Simulation summary

* triclinic C6H5FN2 (P-1): PET-MAD-S 1.6+D3(BJ) (machine-learned potential) volume 10 A^3/atom
* TiZrBi (P4/nmm): GGA-PBEsol volume 22 A^3/atom
* Mg4Pt2GaPb (P-6m2): GGA-PBEsol volume 19 A^3/atom
* cubic trimanganese silicide (Mn3Si) (Pm-3n): GGA-PBEsol volume 11 A^3/atom [measured: Mn3Si (Fm-3m): volume = 11.71 Å³/atom (diffraction)]
* monoclinic C28H16S2 (P2_1/c), 1.5 GPa: rVV10 volume 9 A^3/atom [measured: C28H16S2 (P21/c) at ambient pressure: volume = 10.14 Å³/atom (113 K, diffraction)]
* monoclinic NaTaI6 (C2/m): rev-vdW-DF2 volume 38 A^3/atom
* C16H8F4I2N2O2 (P-1): HSE06+D3 volume 13 A^3/atom [measured: volume = 12.67 Å³/atom (90 K, diffraction)]
* Hf2SnGeO8 (Imm2): r2SCAN meta-GGA volume 12 A^3/atom
* tetragonal vanadium dioxide (VO2) (I4_1/amd): GGA-PBEsol volume 11 A^3/atom [measured: VO2 (P21/c): volume = 9.84 Å³/atom (diffraction)]
* B11 TiAu, uniaxial strain ε = +1.6% along [001]: DFT-LDA volume 16 A^3/atom [measured: unstrained TiAu (Pm-3m): volume = 17.23 Å³/atom (diffraction)]
* rhombohedral RuCu3Al3 (R3m), uniaxial strain ε = +2% along [11-20]: PET-MAD-S 1.6 (machine-learned potential) volume 14 A^3/atom
* trigonal CdHg3Zn4Se8 (P3m1), (10-10) biaxial strain, ε = +1.6%: Hartree-Fock volume 29 A^3/atom
* orthorhombic Ba3SrNi4O8 (Imm2), uniaxial strain ε = +1% along [001]: r2SCAN meta-GGA volume 15 A^3/atom
* rhombohedral Zn2SbTi3O8 (R-3m): GGA-PBEsol volume 11 A^3/atom
* LiPS (P21/m): r2SCAN+rVV10 (remark: doubtful: it relaxed to a cell whose proportions differ from the given one's by over 8%) volume 18 A^3/atom
* monoclinic Y4Hf2As5P (Cm), uniaxial strain ε = -1.2% along [010]: r2SCAN meta-GGA volume 22 A^3/atom
* trigonal lanthanum scandate (LaScO3) (P3m1): r2SCAN meta-GGA volume 14 A^3/atom [measured: LaScO3 (Pnma): volume = 13.31 Å³/atom (diffraction)]
* orthorhombic Pb5STe2Se2 (Imm2), uniaxial strain ε = +0.5% along [010]: GGA-PBEsol volume 30 A^3/atom
* TlNaCdS2 (P2/c): GGA-PBEsol volume 31 A^3/atom
* monoclinic TaNO (C2/m): GGA-PBEsol volume 13 A^3/atom [measured: volume = 13.51 Å³/atom (diffraction)]
* triclinic C16H8N2 (P-1), 1 GPa: PET-OMat-S+D3(BJ) (machine-learned potential) volume 9 A^3/atom [measured: C16H8N2 (P-1) at ambient pressure: volume = 10.38 Å³/atom (103 K, diffraction)]
* tetragonal Co5CuAl4 (P4/mmm), 10 GPa: r2SCAN+rVV10 volume 11 A^3/atom
* monoclinic Cd3Hg3SSe5 (Cm): r2SCAN meta-GGA volume 29 A^3/atom
* PbMgSSe (R-3m), R3m order with 12% unlike pairs: r2SCAN meta-GGA volume 23 A^3/atom